According to HSE06, Al3As2GaPSb (#1) has a volume of 23.7 Å³ per atom. According to vdW-DF3-opt1, the Pt-Li-Ag compound Pt9LiAg2 (#164) has a volume of 15.1 Å³ per atom. According to PBEsol, the Cr-Ga-Sn compound Cr12Ga2Sn (#87) has a volume of 12.0 Å³ per atom. According to PBEsol, the In-La-Ga compound InLaGa (#189) has a volume of 24.8 Å³ per atom. At the r2SCAN level, Al3Au2HfPtTiZr (#6) shows a volume of 17.5 Å³ per atom. At the r2SCAN level, AsCuGeZr (#129) shows a volume of 16.7 Å³ per atom. At the GAM level, the strontium copper oxide SrCuO2 (#65) shows a volume of 14.2 Å³ per atom. According to LDA, Ga4PSb3 (#215) has a volume of 25.8 Å³ per atom. At the r2SCAN level, the La-Ag compound LaAg4 (#63) shows a volume of 22.8 Å³ per atom. At the PET-OMat-S (machine-learned potential) level, the Sc-Ru-Pt-Sn compound ScRuPtSn (#119) shows a volume of 17.1 Å³ per atom. According to r2SCAN, the Ir-Pt-Co-Ni compound IrPtCo6Ni2 (#6) has a volume of 11.8 Å³ per atom. According to MACE-MPA-0 (machine-learned potential), monoclinic terbium niobate has a volume of 12.9 Å³ per atom. As measured, TbNbO4 (C2/c) has a volume of 12.99 Å³/atom (296 K, diffraction).